DFT results

Nb3Mo5 (Imm2) by r2SCAN => bulk modulus 235 GPa
Ni5Si (#189) by r2SCAN => bulk modulus 233 GPa
Ta4Nb4Mo (#139) by r2SCAN => bulk modulus 197 GPa
FeTa3(PO4)6 (R3) by r2SCAN+U => bulk modulus 68 GPa
guanidinium tribromocadmate (#15) by r2SCAN+rVV10 => bulk modulus 16 GPa
Ti2PtCu (#123) by r2SCAN => bulk modulus 165 GPa
Ti3Cu2O (#213) by r2SCAN => bulk modulus 164 GPa
Mn2Al (#63) by r2SCAN => bulk modulus 72 GPa
Ti4SnGeN2 (#187) by r2SCAN => bulk modulus 165 GPa
Bi3InMo2O12 (#15) by r2SCAN => bulk modulus 66 GPa
Hf2V2Rh (#139) by r2SCAN => bulk modulus 139 GPa
kotoite-type magnesium orthoborate by r2SCAN => bulk modulus 136 GPa
palladium(II) fluoride (#205) by r2SCAN => bulk modulus 117 GPa
La2RuIr3Ga4 (#115) by r2SCAN => bulk modulus 138 GPa
CaLaNiO4 (#107) by r2SCAN+U => bulk modulus 155 GPa
HfCoNiPt (#47) by r2SCAN => bulk modulus 211 GPa
K3LiZn2H8 (#164) by r2SCAN => bulk modulus 22 GPa
FeCrV4O12 (#5) by r2SCAN+U => bulk modulus 70 GPa
AlB2-type magnesium diboride (#191) by r2SCAN => bulk modulus 153 GPa; vs experiment: bulk modulus 143.9 GPa (ceramic, resonant ultrasound spectroscopy)
Hg (P6/mmm) by r2SCAN => bulk modulus 20 GPa; vs experiment: Hg (α, rhombohedral, R-3m): bulk modulus 38.2 GPa
T′-neodymium cuprate by r2SCAN => bulk modulus 150 GPa
Sc3Pt4In (#166) by r2SCAN => bulk modulus 146 GPa
ternary skutterudite Co2Ge3Te3 by r2SCAN => bulk modulus 92 GPa
antiferrodistortive strontium titanium oxide by r2SCAN => bulk modulus 187 GPa; vs experiment: SrTiO3 (Pm-3m): bulk modulus 174.1 GPa (adiabatic)
Mn3RhTe8 (#166) by r2SCAN+rVV10 => bulk modulus 32 GPa
BaGa2SiSe6 (#1) by r2SCAN+rVV10 => bulk modulus 35 GPa
NiRh2Pt6 (#12) by r2SCAN => bulk modulus 248 GPa
Sc6NiSe2 (#189) by r2SCAN => bulk modulus 81 GPa
Y4PtSe2S (#10) by r2SCAN => bulk modulus 75 GPa
GdOsB4 (#55) by r2SCAN => bulk modulus 240 GPa
Ca3LaP2N (#71) by r2SCAN => bulk modulus 66 GPa
NdAlH6 (#166) by r2SCAN => bulk modulus 74 GPa